DFT results

[DFT (LDA)] tetragonal MnNiS₂ [P-4m2, tetragonal]: mean atomic volume = 15 A^3/atom
[PET-OMat-S (machine-learned potential)] cubic HfPd₃ [Pm-3m, cubic]: mean atomic volume = 16 A^3/atom; vs lab value: HfPd3 (P63/mmc): volume 15.57 Å³/atom (diffraction)
[MACE-MPA-0 (machine-learned potential)] TaNbRu2Co2Al2 [P-4m2], 2 + 2 superlattice: mean atomic volume = 14 A^3/atom
[DFT-PBEsol] cubic Ba₃GeO [Pm-3m, cubic]: mean atomic volume = 30 A^3/atom
[r2SCAN+rVV10] Sr6SnSiO2 [P4/mmm], 1 + 1 superlattice: mean atomic volume = 26 A^3/atom
[DFT-PBEsol] tetragonal Sr₂AlInBi₄ [P4/mmm, tetragonal], 1/1 superlattice: mean atomic volume = 29 A^3/atom
[SG4] orthorhombic CdPbAsP [I2₁2₁2₁, orthorhombic], 1/1 superlattice: mean atomic volume = 28 A^3/atom
[DFT (r2SCAN)] tetragonal BaSrGa₆Al₂ [P4mm, tetragonal], 1/1 superlattice: mean atomic volume = 22 A^3/atom
[DFT (r2SCAN)] orthorhombic BaCaMg₄Sb₄ [Cmmm, orthorhombic], 1/1 superlattice: mean atomic volume = 30 A^3/atom
[DFT-PBEsol] orthorhombic Ir₄Co₃Ni₃ [Pmmn, orthorhombic], 2/2 superlattice: mean atomic volume = 12 A^3/atom
[PET-OMat-S (machine-learned potential)] cubic TiCo₂Si [Fm-3m, cubic]: mean atomic volume = 12 A^3/atom
[DFT-PBEsol] tetragonal BaGa₃Ge [I4mm, tetragonal]: mean atomic volume = 22 A^3/atom
[WC] AgInSeS [R3m], 1 + 1 superlattice: mean atomic volume = 21 A^3/atom
[DFT-PBEsol] hexagonal MnIr₃ [P6₃/mmc, hexagonal] (remark: not the ground state): mean atomic volume = 13 A^3/atom
[DFT-PBEsol] Co3Ru3Al5Ge [Cmmm], 2 + 2 superlattice: mean atomic volume = 12 A^3/atom
[r2SCAN+D3(BJ)] triclinic SiGeSe₂S₂ [P1, triclinic], 1/1 superlattice: mean atomic volume = 26 A^3/atom
[PET-OMAD-S (machine-learned potential)] tetragonal Y₄Zn₂MgAl [P4/mmm, tetragonal], 2/2 superlattice: mean atomic volume = 23 A^3/atom
[DFT (r2SCAN)] AuSn4Sb [R-3m]: mean atomic volume = 28 A^3/atom
[DFT (r2SCAN)] tetragonal NdSeF [P4/nmm, tetragonal]: mean atomic volume = 19 A^3/atom
[DFT (r2SCAN)] monoclinic PdAuIn₃ [P2/m, monoclinic], 1/1 superlattice: mean atomic volume = 21 A^3/atom
[DFT (LDA)] davemaoite (calcium metasilicate) [Pm-3m, cubic]: mean atomic volume = 9 A^3/atom; vs lab value: CaSiO3 (P-1): volume 12.18 Å³/atom (diffraction)
[DFT-PBEsol] orthorhombic CsAg₂BrCl₂ [Cmcm, orthorhombic]: mean atomic volume = 31 A^3/atom
[hybrid DFT (HSE06)] orthorhombic TaTeSe₃ [Ama2, orthorhombic]: mean atomic volume = 24 A^3/atom
[DFT-PBEsol] B4SbAsP2 [Pm], 2 + 2 superlattice: mean atomic volume = 13 A^3/atom